Within DFT (r2SCAN), RbSiH3 in P21/m is found to have a lattice parameter a of 4.937 Å, a cell parameter along the b axis of 5.509 Å, a c-axis length of 7.098 Å, a theoretical density of 2.122 g/cm3, a mean NN distance of 1.817 Å and a conventional-cell β of 109.1 deg. YAl2 in P6/mmm, #191 was studied in DFT (PBEsol), where its lattice parameter a equals 4.518 Å, its c-axis length equals 3.477 Å, its theoretical density equals 3.860 g/cm3 and its mean NN distance equals 2.784 Å. When YAl2 (Fd-3m) is measured, the density is 3.933 g/cm³ (X-ray density). CoNi2 in I4/mmm, #139 (ε_biax = -0.5% in the (001) plane) was studied in DFT (r2SCAN), where its lattice parameter a equals 2.435 Å, its c-axis length equals 10.63 Å, its theoretical density equals 9.293 g/cm3, its mean NN distance equals 2.435 Å, its shortest Ni–neighbor distance in the first coordination shell equals 2.435 Å and its distance from nickel to the furthest atom in its first coordination sphere equals 2.479 Å. hcp Ag in P63/mmc was studied in DFT (r2SCAN) (remark: doubtful: the k-mesh, or the interpolation on it, may be too coarse), where its lattice parameter a equals 2.886 Å and its c-axis length equals 4.796 Å. As measured, it has a = 2.93, c = 4.79 Å (diffraction). In in Cmcm, #63 was studied in DFT (r2SCAN), where its lattice parameter a equals 3.582 Å, its cell parameter along the b axis equals 5.570 Å, its c-axis length equals 5.329 Å, its theoretical density equals 7.173 g/cm3 and its mean NN distance equals 3.301 Å. In the lab, In (distorted ccp, I4/mmm) shows a density of 7.31 g/cm³. Within DFT (r2SCAN), Mg2ZnN2 in I4/mmm, #139 is found to have a lattice parameter a of 3.121 Å, a c-axis length of 12.16 Å, a theoretical density of 3.983 g/cm3, a mean NN distance of 1.960 Å, a shortest N–neighbor distance in the first coordination shell of 1.833 Å and a distance from nitrogen to the furthest atom in its first coordination sphere of 1.833 Å. Within DFT (r2SCAN), Ti2TaMo3 in Cmmm, #65 (-1% [100] uniaxial strain) is found to have a lattice parameter a of 4.482 Å, a cell parameter along the b axis of 13.48 Å, a c-axis length of 3.184 Å, a theoretical density of 9.744 g/cm3, a mean NN distance of 2.731 Å and a shortest Ta–neighbor distance in the first coordination shell of 2.749 Å. Within DFT (r2SCAN), La2Fe2Al2C in C2/m, #12 is found to have a lattice parameter a of 11.33 Å, a cell parameter along the b axis of 4.172 Å, a c-axis length of 7.458 Å, a theoretical density of 5.669 g/cm3, a mean NN distance of 2.227 Å and a conventional-cell β of 130.8 deg. 1T-PtTe2 was studied in r2SCAN+D3(BJ), where its lattice parameter a equals 4.040 Å, its c-axis length equals 5.262 Å, its theoretical density equals 10.05 g/cm3, its mean NN distance equals 2.700 Å and its average distance from Te to its 3 nearest neighbors equals 2.700 Å. When PtTe2 (P-3m1) is measured, a = 4.01, c = 5.2 Å (CdI2 type (C6)) and the density is 10.16 g/cm³ (moncheite). alpha-B in R-3m, #166 (2.5 GPa) was studied in DFT (r2SCAN), where its lattice parameter a equals 4.880 Å, its c-axis length equals 12.47 Å, its theoretical density equals 2.511 g/cm3, its mean NN distance equals 1.715 Å, its shortest B–neighbor distance in the first coordination shell equals 1.661 Å and its distance from boron to the furthest atom in its first coordination sphere equals 2.001 Å. As measured, B (phase not stated) at ambient pressure has a density of 2.36 g/cm³ (fibre). As measured, B (α-rhombohedral, R-3m) at ambient pressure has a = 4.908, c = 12.567 Å (hexagonal axes). BaSrBiTaO6 in Cm, #8 was studied in DFT (r2SCAN), where its lattice parameter a equals 10.31 Å, its cell parameter along the b axis equals 5.982 Å, its c-axis length equals 6.050 Å, its theoretical density equals 7.722 g/cm3, its mean NN distance equals 2.139 Å and its conventional-cell β equals 124.9 deg. Within DFT (PBEsol), Fe5Al4Si in P4/mmm, #123 (ε_biax = -3% in the (110) plane) is found to have a lattice parameter a of 2.797 Å, a c-axis length of 13.74 Å, a theoretical density of 6.421 g/cm3, a mean NN distance of 2.357 Å, a shortest Fe–neighbor distance in the first coordination shell of 2.311 Å and a distance from iron to the furthest atom in its first coordination sphere of 2.817 Å. Within DFT (r2SCAN), Ge2SiC in P-4m2, #115 (6 GPa) is found to have a lattice parameter a of 3.511 Å, a c-axis length of 5.076 Å, a theoretical density of 4.919 g/cm3, a mean NN distance of 2.114 Å, a shortest Si–neighbor distance in the first coordination shell of 2.288 Å and a distance from silicon to the furthest atom in its first coordination sphere of 2.288 Å. Within DFT (r2SCAN), TiRhNiAl in F-43m, #216 is found to have a lattice parameter a of 5.981 Å, a theoretical density of 7.339 g/cm3 and a mean NN distance of 2.590 Å. Within DFT (r2SCAN), Hf2ZrCN2 in P3m1, #156 (+1.5% [11-20] uniaxial strain) is found to have a lattice parameter a of 3.253 Å, a c-axis length of 7.917 Å, a theoretical density of 11.07 g/cm3, a mean NN distance of 2.254 Å, a shortest Zr–neighbor distance in the first coordination shell of 2.304 Å and a distance from zirconium to the furthest atom in its first coordination sphere of 2.384 Å. Within DFT (r2SCAN), RbO2Cl in Cmcm is found to have a lattice parameter a of 6.349 Å, a cell parameter along the b axis of 6.463 Å, a c-axis length of 7.814 Å, a theoretical density of 3.168 g/cm3, a mean NN distance of 1.918 Å and a shortest O–neighbor distance in the first coordination shell of 1.573 Å. Within DFT (PBEsol), CsBiS2 in R3m is found to have a lattice parameter a of 4.131 Å, a c-axis length of 24.07 Å, a theoretical density of 5.686 g/cm3 and a mean NN distance of 2.983 Å. Within DFT (r2SCAN), Ti8Mo2NiPt in I4/mmm is found to have a lattice parameter a of 4.448 Å, a c-axis length of 19.02 Å, a theoretical density of 7.312 g/cm3 and a mean NN distance of 2.688 Å. Within DFT (PBEsol), ordered Mg0.5Zn0.5O in P-6m2, #187 is found to have a lattice parameter a of 3.475 Å, a c-axis length of 4.281 Å, a theoretical density of 4.513 g/cm3, a mean NN distance of 2.006 Å, a shortest O–neighbor distance in the first coordination shell of 2.006 Å and a distance from oxygen to the furthest atom in its first coordination sphere of 2.141 Å. Within DFT (r2SCAN), ordered CdS0.5Se0.5 in R3m, #160 is found to have a lattice parameter a of 4.244 Å, a c-axis length of 20.83 Å, a theoretical density of 5.151 g/cm3 and a mean NN distance of 2.573 Å. Within DFT (r2SCAN), GaAl2N3 in P63mc, #186 (ε_biax = +0.5% in the (0001) plane) is found to have a lattice parameter a of 3.147 Å, a c-axis length of 15.13 Å, a theoretical density of 4.239 g/cm3, a mean NN distance of 1.903 Å, a shortest Al–neighbor distance in the first coordination shell of 1.895 Å and a distance from aluminum to the furthest atom in its first coordination sphere of 1.907 Å. Hf2MoIn in Cmmm was studied in DFT (r2SCAN), where its lattice parameter a equals 4.876 Å, its cell parameter along the b axis equals 4.879 Å, its c-axis length equals 6.710 Å, its theoretical density equals 11.81 g/cm3, its mean NN distance equals 2.913 Å and its average distance from In to its 14 nearest neighbors equals 3.215 Å. Ga3Al2P3Sb2 in Imm2 (-3% biaxial strain in the (001) plane) was studied in DFT (r2SCAN), where its lattice parameter a equals 3.933 Å, its cell parameter along the b axis equals 19.73 Å, its c-axis length equals 5.848 Å, its theoretical density equals 4.388 g/cm3, its mean NN distance equals 2.395 Å and its shortest Sb–neighbor distance in the first coordination shell equals 2.564 Å. Within DFT (r2SCAN), BaSr in P63/mmc is found to have a lattice parameter a of 4.401 Å, a c-axis length of 14.53 Å, a theoretical density of 3.065 g/cm3 and a mean NN distance of 4.401 Å. Ir5Pt in P4/mmm was studied in DFT (r2SCAN), where its lattice parameter a equals 2.726 Å, its c-axis length equals 11.61 Å, its theoretical density equals 22.24 g/cm3, its mean NN distance equals 2.698 Å and its average distance from Pt to its 12 nearest neighbors equals 2.765 Å. Within DFT (r2SCAN), NbP2 in C2/m, #12 is found to have a lattice parameter a of 8.870 Å, a cell parameter along the b axis of 3.294 Å, a c-axis length of 7.558 Å, a theoretical density of 5.326 g/cm3, a mean NN distance of 2.462 Å and a conventional-cell β of 119.0 deg. Measurements on it find a density of 5.392 g/cm³ (X-ray). Within DFT (r2SCAN), YRhTe in F-43m, #216 is found to have a lattice parameter a of 6.504 Å, a theoretical density of 7.713 g/cm3, a mean NN distance of 2.816 Å, a shortest Te–neighbor distance in the first coordination shell of 2.816 Å and a distance from tellurium to the furthest atom in its first coordination sphere of 2.816 Å. Within DFT (r2SCAN), AgSO3 in P21/m, #11 (remark: doubtful: two programs disagree under PBEsol) is found to have a lattice parameter a of 5.762 Å. Within DFT (r2SCAN), Sc2IrCu in Fm-3m is found to have a lattice parameter a of 6.443 Å, a theoretical density of 8.583 g/cm3 and a mean NN distance of 2.790 Å. PbCdSn2Te4 in P2/m, #10 (-1.6% [001] uniaxial strain) was studied in DFT (r2SCAN), where its lattice parameter a equals 7.786 Å, its cell parameter along the b axis equals 4.512 Å, its c-axis length equals 7.663 Å, its theoretical density equals 6.986 g/cm3, its mean NN distance equals 3.131 Å and its shortest Te–neighbor distance in the first coordination shell equals 3.092 Å. NaLa2NbO6 in R3, #146 was studied in DFT (r2SCAN), where its lattice parameter a equals 5.851 Å, its c-axis length equals 14.26 Å, its theoretical density equals 5.772 g/cm3, its mean NN distance equals 2.097 Å and its average distance from La to its 6 nearest neighbors equals 2.476 Å. Within DFT (r2SCAN), MgV2O6 in C2/m is found to have a lattice parameter a of 9.749 Å, a cell parameter along the b axis of 3.446 Å, a c-axis length of 7.014 Å, a theoretical density of 3.163 g/cm3, a mean NN distance of 1.732 Å and a conventional-cell β of 98.11 deg. In experiments on MgV2O6 (C2/m), a = 9.28, b = 3.501, c = 6.731 Å (powder, X-ray diffraction, on the paper's own axes).